When V5Si3 (I4/mcm) is measured, the formation enthalpy is -110.5 kcal/mol (298 K). According to PBE+D3, tetragonal pentavanadium trisilicide has a formation energy of -0.66 eV per atom. When Ca2Ge (Pnma) is measured, a = 7.734, b = 4.834, c = 9.069 Å (diffraction, on the paper's own axes). According to HSE06+D3, dicalcium germanide (Ca2Ge) [Pnma, orthorhombic] has a unit-cell edge length a of 7.432 angstrom, a b of 4.774 angstrom and a unit-cell edge length c of 8.888 angstrom.